Formula & Symmetry & System & Method & Remark & Result & measured \\
\hline
(0001)-oriented Pt3Mn surface & No. 194 & 4.5 Å film & GAM & - & net spin moment 1.3 Bohr magnetons per atom & - \\
cubic BaZrO3 & Pm-3m & - & HSE06 & - & calculated largest eigenvalue gap in the neighborhood of the Fermi level 4.730 eV; calculated energy of the lowest unoccupied state relative to the highest occupied state 4.730 eV & band gap 5.1 eV (powder, UV-vis diffuse reflectance) \\
Zn3Cd4Te7 & No. 44 & mercury substituting for cadmium (site 4 of 4), 1 in 8 & HSE06 & - & calculated largest eigenvalue gap in the neighborhood of the Fermi level 1.520 eV; calculated energy of the lowest unoccupied state relative to the highest occupied state 1.520 eV & - \\
BaPt2InSn & P21/m & (010) surface, 7.0 Å film & PBEsol & - & workfunction 3.5 eV & - \\
AlNbTiN & No. 187 & - & HSE06 & - & average DOS within approximately ±0.2 eV of the Fermi level 0.350 states/eV per atom & - \\
Al7Zn2Sr3 & No. 12 & neutral aluminum monovacancy (7-fold site), 36-atom cell & r2SCAN & - & average DOS within approximately ±0.4 eV of the Fermi level 0.363 states/eV per atom & - \\
Sn2TiBa3O9 & No. 164 & lead substituting for tin, 1 in 4 & LDA & - & calculated largest eigenvalue gap in the neighborhood of the Fermi level 1.729 eV; calculated energy of the lowest unoccupied state relative to the highest occupied state 1.729 eV & - \\
V2Ca3O8 & No. 12 & tellurium substituting for calcium (site 2 of 2), 1 in 12 & r2SCAN & doubtful & calculated largest eigenvalue gap in the neighborhood of the Fermi level 1.132 eV & undoped V2Ca3O8 (R3c): optical gap 3.5 eV (fundamental absorption boundary, optical absorption) \\